{"compound": "SnTiPb₂O₆", "space_group": "P4/mmm", "method": "SevenNet-l3i5 (machine-learned potential)", "B0 [GPa]": 153}
{"compound": "CuCo", "space_group": "P6̄m2", "method": "EAM (force field)", "B0 [GPa]": 141}
{"compound": "AlGa₂As₃", "space_group": "P3m1", "method": "DFT (LDA)", "B0 [GPa]": 75}
{"compound": "PdCd3", "space_group": "Pm-3m", "method": "DFT-PBEsol", "B0 [GPa]": 103}
{"compound": "Zr₃Na₂Cl₈", "space_group": "R3m", "method": "PET-MAD-S 1.6 (machine-learned potential)", "B0 [GPa]": 33}
{"compound": "ordered W₀.₅Mo₀.₅Te₂", "space_group": "P6̄m2", "method": "rVV10", "B0 [GPa]": 40}
{"compound": "rutile VO2", "space_group": "P42/mnm", "method": "CHGNet 0.3.0 (machine-learned potential)", "remark": "doubtful: it relaxed to a cell whose proportions differ from the given one's by over 8%", "B0 [GPa]": 208, "experiment": "VO2 (monoclinic M1, P21/c): bulk modulus 194 GPa (single crystal, 300 K, single-crystal XRD equation of state)"}
{"compound": "Ga2Al2N3As", "space_group": "R3m", "method": "MACE-MPA-0 (machine-learned potential)", "B0 [GPa]": 131}
{"compound": "GaLiSe₂", "space_group": "Ama2", "method": "PET-OMat-S+D3(BJ) (machine-learned potential)", "B0 [GPa]": 40}
{"compound": "Ni₆FeMn", "space_group": "P4/mmm", "method": "PET-OMat-S (machine-learned potential)", "B0 [GPa]": 170}
{"compound": "ordered AlP₀.₆As₀.₄", "space_group": "I4̄m2", "method": "PET-OMat-S+D3(BJ) (machine-learned potential)", "B0 [GPa]": 82}
{"compound": "Hf₂Si₂PBr", "space_group": "P4mm", "method": "PET-OMAD-S (machine-learned potential)", "B0 [GPa]": 120}
{"compound": "HfSi₅C₆", "space_group": "P3m1", "method": "GFN1-xTB (tight binding)", "remark": "doubtful: the cell is unstable against strain in DFT", "B0 [GPa]": 176}
{"compound": "B₅NP₄", "space_group": "Cm", "method": "PET-OMat-S (machine-learned potential)", "B0 [GPa]": 172}
{"compound": "In2PAs", "space_group": "P3m1", "method": "MACE-MPA-0 (machine-learned potential)", "B0 [GPa]": 59}
{"compound": "face-centered cubic Rh", "method": "DFT-PBEsol", "B0 [GPa]": 303, "experiment": "bulk modulus 267 GPa (fcc, 300 K)"}
{"compound": "In4PAs2Sb", "space_group": "Pmm2", "method": "PET-OMat-S (machine-learned potential)", "B0 [GPa]": 46}
{"compound": "pyrochlore Mn₂Y₂O₇", "method": "DFT-PBEsol", "B0 [GPa]": 210}
{"compound": "CsCl-type LaHg", "space_group": "Pm-3m", "method": "DFT-r2SCAN", "B0 [GPa]": 55}
{"compound": "Mn3CoB4", "space_group": "Pm", "method": "PET-OMat-S (machine-learned potential)", "B0 [GPa]": 248}
{"compound": "Cd₄PbSe₅", "space_group": "C2/m", "method": "SevenNet-l3i5 (machine-learned potential)", "B0 [GPa]": 61}
{"compound": "Ti₂LaCaO₆", "space_group": "Fm3̄m", "method": "MACE-MPA-0 (machine-learned potential)", "B0 [GPa]": 198}
{"compound": "Hf₂N₂O", "space_group": "Cmc2₁", "system": "in the Ti₂N₂O lattice", "method": "SevenNet-0 (machine-learned potential)", "B0 [GPa]": 84}
{"compound": "Fe₃Si", "space_group": "Pm3̄m", "method": "CHGNet 0.3.0 (machine-learned potential)", "B0 [GPa]": 64}
{"compound": "ordered ZnSe₀.₄Te₀.₆", "space_group": "Cm", "method": "SevenNet-0 (machine-learned potential)", "B0 [GPa]": 47}
{"compound": "Al₂YScN₄", "space_group": "Pm", "method": "MACE-MPA-0 (machine-learned potential)", "B0 [GPa]": 139}
{"compound": "SrSi2", "space_group": "P-3m1", "method": "MACE-MPA-0 (machine-learned potential)", "B0 [GPa]": 65, "experiment": "SrSi2 (SrSi2 type, P4332): bulk modulus 50.3 GPa"}
{"compound": "ZnAu₃", "space_group": "Pm3̄m", "method": "DFT-PBE", "B0 [GPa]": 133}
{"compound": "TlMn₂V", "space_group": "Fm3̄m", "method": "DFT-r2SCAN", "remark": "doubtful", "B0 [GPa]": 88}
{"compound": "PbTaO3", "space_group": "Pm-3m", "method": "optB88-vdW", "B0 [GPa]": 194}
{"compound": "CrZrCSi", "space_group": "R3m", "method": "PET-OMat-S (machine-learned potential)", "B0 [GPa]": 146}
{"compound": "PdLi₂H₄", "space_group": "I4/mmm", "method": "PET-OMat-S (machine-learned potential)", "B0 [GPa]": 32}